Simulation summary

ordered Rb2Se0.5Te0.5 (space group R-3m, rhombohedral) by PET-OMat-S+D3(BJ) (machine-learned potential) => mean atomic volume 46 Å³ per atom
Sr2TeI2 (space group P-3m1, trigonal), +2% isotropic strain within the (0001) plane by r2SCAN+rVV10 => mean atomic volume 43 Å³ per atom
H2GaCl5 (space group P1, triclinic) by HSE06+D3(BJ) => mean atomic volume 24 Å³ per atom
CuAgBa2Sb2 (space group P-6m2, hexagonal) by rev-vdW-DF2 => mean atomic volume 31 Å³ per atom
SnHfTe3S (space group P-1, triclinic) by rVV10 (remark: doubtful: it relaxed to a cell whose proportions differ from the given one's by over 8%) => mean atomic volume 31 Å³ per atom
stannite-type SnZnCu2Se4, uniaxial [110] strain of -1.6% by PET-OMAD-S (machine-learned potential) => mean atomic volume 22 Å³ per atom; vs observed: unstrained SnZnCu2Se4 (I-42m): volume = 22.93 Å³/atom (diffraction)
HfZr2C (space group Cmmm) by DFT (PBEsol) => mean atomic volume 18 Å³ per atom
rhombohedral WS2, +3% isotropic strain within the (0001) plane by r2SCAN+D3(BJ) => mean atomic volume 19 Å³ per atom; vs observed: unstrained WS2 (R3m): volume = 17.74 Å³/atom (diffraction)
Hf2N (space group P-3m1, trigonal) by SevenNet-0 (machine-learned potential) => mean atomic volume 15 Å³ per atom
LaAlS2 (space group Pm) by BEEF-vdW => mean atomic volume 23 Å³ per atom
GaRhFeZr (space group F-43m, cubic), +0.75% isotropic strain within the (001) plane by MS-PBEl => mean atomic volume 15 Å³ per atom
MgLiSc4 (space group P-1, triclinic) by DFT (r2SCAN) => mean atomic volume 23 Å³ per atom
Y2S3 (space group Fddd, orthorhombic) by MACE-MPA-0 (machine-learned potential) => mean atomic volume 26 Å³ per atom; vs observed: Y2S3 (P21/m): volume = 23.57 Å³/atom (293 K, diffraction)
Hf2N2S (space group I4/mmm, tetragonal) by WC => mean atomic volume 20 Å³ per atom
GeAsSe (space group Pnna) by DFT (LDA) => mean atomic volume 24 Å³ per atom; vs observed: volume = 24.94 Å³/atom (diffraction)
O3-type CoNaO2 by PBEsol+U => mean atomic volume 9 Å³ per atom
ordered AlTe0.5Se0.5 (space group P-6m2, hexagonal) by PET-OMAD-S+D3(BJ) (machine-learned potential) => mean atomic volume 26 Å³ per atom
Zn2MgS3 (space group Cmc2_1, orthorhombic) by SevenNet-l3i5 (machine-learned potential) => mean atomic volume 21 Å³ per atom
Ba3Tl2O6 (space group I4/mmm) by MACE-MPA-0 (machine-learned potential) => mean atomic volume 19 Å³ per atom
GaNaH2 (space group Cmcm, orthorhombic) by DFT (PBEsol) => mean atomic volume 14 Å³ per atom
Cu4La (space group I4/mmm, tetragonal) by PET-OMat-S (machine-learned potential) => mean atomic volume 17 Å³ per atom; vs observed: Cu4La (I-4m2): volume = 16.92 Å³/atom (diffraction)
SnGe6Si (space group I-4), +3% biaxial strain in the (001) plane by hybrid DFT (HSE06) => mean atomic volume 25 Å³ per atom
wurtzite BeO, +1% isotropic strain within the (10-10) plane by DFT (PBEsol) => mean atomic volume 7 Å³ per atom; vs observed: unstrained BeO (P63mc): volume = 6.90 Å³/atom (diffraction)
Ga3BP4 (space group Amm2, orthorhombic) by DFT (PBEsol) => mean atomic volume 18 Å³ per atom
CuNiLaCa (space group Amm2, orthorhombic), uniaxial [001] strain of -1.5% by DFT (r2SCAN) => mean atomic volume 23 Å³ per atom
InHg2AgTe4 (space group I-42m, tetragonal) by MS0 => mean atomic volume 34 Å³ per atom
Yb6LuScO2 (space group Fm-3m) by rMS-RPBEl => mean atomic volume 24 Å³ per atom
NaNbS3 (space group R-3) by AM05 => mean atomic volume 23 Å³ per atom
ordered Mg0.5Cd0.5Te (space group P-4m2, tetragonal) by DFT (r2SCAN) => mean atomic volume 34 Å³ per atom
Al2NP (space group P3m1, trigonal), pressurized to 2.5 GPa by r2SCANh => mean atomic volume 15 Å³ per atom
cubic BP by DFT (PBEsol) => mean atomic volume 12 Å³ per atom; vs observed: volume = 11.68 Å³/atom (diffraction)
BaNaBO3 (space group C2/m, monoclinic) by SevenNet-0 (machine-learned potential) => mean atomic volume 14 Å³ per atom; vs observed: volume = 13.51 Å³/atom (diffraction)